At the r²SCAN level, orthorhombic Al1 In4 P4 Sb1 (space group Imm2, No. 44) shows a volume of 26.2 Å³ per atom.

According to r²SCAN, Ta2In2C (space group R-3m) (on the lattice of Zr2In2C) has an average nearest-neighbor distance of 2.571 Å and a mean distance d_avg of the 3 nearest atoms from the Ta site of 2.247 Å.

At the GGA-PBEsol level, tetragonal Ba-Ag-In compound Ba₂AgIn₇ (space group P4̄m2, No. 115) shows a DOS within ~0.2 eV of E_F of 0.378 states/eV per atom.

At the r²SCAN level, HfTi2Fe3Rh3Ga3 (space group Imm2) (on the lattice of HfTi2Fe3Co3Ga3) shows an average nearest-neighbor distance of 2.494 Å and a mean distance d_avg of the 14 nearest atoms from the Rh site of 2.691 Å.

At the PET-OMat-S (machine-learned potential) level, tetragonal Mn-Fe-Ni compound MnFe₂Ni (space group P4/mmm, No. 123) shows a volume of 11.1 Å³ per atom.

According to HSE06, cubic Cr-Sn compound Cr₇Sn (space group Pm3̄, No. 200) (at the lattice parameters of Cr₇Ge) has a DOS within ~0.2 eV of E_F of 0.531 states/eV per atom.

At the r²SCAN level, Sr3Fe3Si2NbO14 (space group P321) (spins up-up-down) shows an energy referenced to the calculation started from parallel spins of -33.81 meV per Fe atom.

According to BEEF-vdW, hexagonal H1 Ho1 Te1 (space group P6̄m2, No. 187) (remark: not the ground state) has a DOS within ~0.2 eV of E_F of 2.072 states/eV per atom, a mean Fermi velocity ⟨v_F⟩ of 0.693 10⁵ m/s, a degree of spin polarisation around E_F of -77.06 % and a largest local spin magnetic moment μ_spin of 3.580 μ_B.

At the PET-MAD-S 1.6 (machine-learned potential) level, Ba2Cu2BiAs (space group P-6m2) (P-6m2 order with 50% unlike pairs) shows a configurational energy relative to the ordered P6̄m2 structure containing 0% unlike pairs of -11.47 meV atom⁻¹.

At the r²SCAN level, tetragonal Fe-Ni-Pb compound Fe₂Ni₉Pb (space group P4/mmm, No. 123) shows a volume of 11.7 Å³ per atom.

At the r²SCAN level, tetragonal Pd-Al compound Pd₇Al (space group I4/mmm, No. 139) shows a heat of formation of -0.34 eV per atom.

According to PET-MAD-S 1.6 (machine-learned potential), rhombohedral In₆WO₁₂ (indium tungsten oxide) (space group R3̄, No. 148) has a volume of 12.3 Å³ per atom. Experiment gives In6WO12 (R-3) a volume of 12.19 Å³/atom (diffraction).